formula, space group, system, functional, result, experiment
Cs2CdIBr3, P21/m, gap: HSE06, "the Bethe-Salpeter equation (on r2SCAN's bands, from HSE06's gap)", energy of the lowest optically active exciton (with E_g from HSE06) 3.47 eV, -
V2AlB2, Cmmm, -, r²SCAN, bulk modulus 206 GPa, -
NaEuAsS4, Ama2, -, PBE, net spin moment 0.00 μB per atom, -
In2SiSe4, I222, -, DD-RSH-CAM with spin-orbit coupling, calculated E_gap 2.15 eV, -
KCr2OF5, P4/mmm, -, r2SCAN+U, calculated direct gap E_g^dir 2.15 eV, -
CrReO5, P4/n, -, r2SCAN+U, volume 12.5 Å³/atom, -
Fe3Nb3SbTe3, R3m, -, r2SCAN+rVV10, density ρ 7.89 g/cm3; E_hull (compound itself excluded from the hull) 119 meV per atom; cohesive energy 4.78 eV atom⁻¹, -
BaNi2Ge2, Cmcm, -, r2SCAN+rVV10, net spin moment 0.00 μB per atom, -
NaLiS, P4/nmm, -, HSEsol, volume 17.1 Å³/atom, -
Bi2CoFeO6, I4mm, -, r2SCAN+U, maximum local magnetic moment 3.70 μ_B; μ_0M 0.00 T; magnetic energy difference ΔE = E_other − E_FM (lowest-energy other order) -142 meV per magnetic atom, -
K2GeAs2, Ibam, -, PBE, calculated E_gap 0.84 eV, -
AgInTe2, I-42d, compare: elements, RPBE, GGA-RPBE atomic volume 36.70 Å³/atom; formation energy computed using the RPBE functional -0.326 eV atom⁻¹, "volume 33.02 Å³/atom (diffraction), formation enthalpy -123 kJ/mol"